Simulation summary

## WTa$_8$ (space group I4/mmm)
PET-MAD-S 1.6 (machine-learned potential) results
compression modulus: 144 GPa

## GaMo$_3$C$_2$ (space group P6$_3$/mmc)
DFT (PBEsol) results
volume: 12.2 A^3/atom

## HgCs$_2$Se$_2$ (space group C2/m), (001) in-plane biaxial strain of -1.2%
hybrid DFT (HSE06) results
computed minimum direct band gap: 2.667 eV
lab value: HgCs2Se2 (Pbam): optical gap = 3.0 eV (at an unstated temperature, by diffuse reflectance, on a powder)

## MgY2Se4 (space group I-4)
hybrid DFT (HSE06) results
computed band-gap energy: 3.31 eV

## Ni3Co2 (space group C2/c)
BEEF-vdW results
mean density of states in a window of roughly ±0.2 eV centred on E$_F$: 1.164 states/eV per atom
spin polarization near the Fermi level: -72.20 %
largest local spin magnetic moment μ$_{spin}$: 1.704 μ_B

## C$_2$I$_4$O$_2$Pt$_2$ (space group C2/c), at 4 GPa
DD-r²SCANH results
computed minimum direct band gap: 2.472 eV

## ordered V$_3$Al$_{0.5}$Ga$_{0.5}$ (space group Amm2), lattice parameters set to Ta$_6$AlGa values
DFT (r2SCAN) results
computed band-gap energy: 0.00 eV

## Sn$_2$Ni$_3$Co (space group P$\bar{3}$m1), (0001) in-plane biaxial strain of -1.2%
DFT (PBEsol) results
mean density of states in a window of roughly ±0.2 eV centred on E$_F$: 0.656 states/eV per atom
energy difference ΔE with respect to the unstrained lattice: 5.070 meV atom⁻¹
mean in-plane stress σ$_∥$ (positive = tensile): -5.224 GPa

## Zn$_2$GeTe$_4$ (space group I$\bar{4}$2m)
DFT (r2SCAN) results
volume: 31.0 A^3/atom

## ordered Zn$_{0.6}$Cd$_{0.2}$Hg$_{0.2}$Se$_{0.2}$Te$_{0.8}$ (space group Pm), -1.5% uniaxial deformation along [010]
DFT (PBEsol) results
energy difference ΔE with respect to the unstrained lattice: 0.830 meV atom⁻¹
uniaxial stress σ (positive in tension): -0.651 GPa

## In7P3As3Sb (space group Imm2), +3.38% shear strain between [100] and [001]
evGW@r²SCAN results
computed band-gap energy: 0.48 eV

## Ti5Hf (space group Amm2)
DFT (r2SCAN) results
volume: 18.2 A^3/atom

## ZnGeF6 (space group P-31c)
HSE06+BSE results
electron–hole binding energy of the lowest direct excitonic state: 1.477 eV
n$_{BSE}$(589 nm): 1.566

## Ti2NbSn (space group P42/mmc)
r²SCAN+rVV10 results
ΔE$_f$: -0.31 eV/atom

## PdNiSrGe (space group P$\bar{6}$m2)
SevenNet-0 (machine-learned potential) results
single-crystal elastic constant C44: 13.28 GPa
polycrystalline Poisson's ratio ν (Hill average): 0.337
longitudinal acoustic velocity (polycrystalline average): 3.819 km s⁻¹
speed of sound (shear waves, polycrystal): 1.892 km s⁻¹
θ$_D$ from elastic constants: 229.8 K

## Mo$_2$W$_3$Ta$_2$ (space group R$\bar{3}$m), (0001) in-plane biaxial strain of -1%
EAM (force field) results
volume: 16.2 A^3/atom

## Mn7Os (space group I4/mmm)
DFT (r2SCAN) results
net magnetic moment μ: 0.21 μ_B/atom

## AuMgP (space group P6$_3$/mmc)
DFT (PBEsol) results
min. optical phonon freq. at Γ (imag. as negative): -105.5 cm^-1

## Sc4AsTe2Se (space group I4/mmm)
MACE-MPA-0 (machine-learned potential) results
shear modulus (VRH average): 34.47 GPa
E$_{Hill}$: 87.95 GPa
single-crystal elastic constant C11: 163.5 GPa
single-crystal elastic constant C12: 21.66 GPa
single-crystal elastic constant C13: 28.16 GPa
single-crystal elastic constant C33: 112.6 GPa

## HfTiVTa2C5 (space group Pm, monoclinic), under biaxial strain of +2.4% in the (001) plane, other dimensions fixed
DFT (r2SCAN) results
mean density of states in a window of roughly ±0.4 eV centred on E$_F$: 0.324 states/eV per atom
energy difference ΔE with respect to the unstrained lattice: 25.71 meV atom⁻¹
mean in-plane stress σ$_∥$ (positive = tensile): 15.06 GPa

## V3Te2Se4 (space group Cm), +2% uniaxial strain along [010]
TASK results
computed band-gap energy: 0.00 eV

## B1 YN
RS-DDH results
computed band-gap energy: 0.88 eV
lab value: band gap = 1.5 eV

## Rh$_3$Zr$_2$Y$_2$ (space group R$\bar{3}$m)
MACE-MPA-0 (machine-learned potential) results
min. optical phonon freq. at Γ (imag. as negative): 87.50 cm^-1

## TiAuAg (space group I4mm)
hybrid DFT (HSE06) results
min. optical phonon freq. at Γ (imag. as negative): 127.5 cm^-1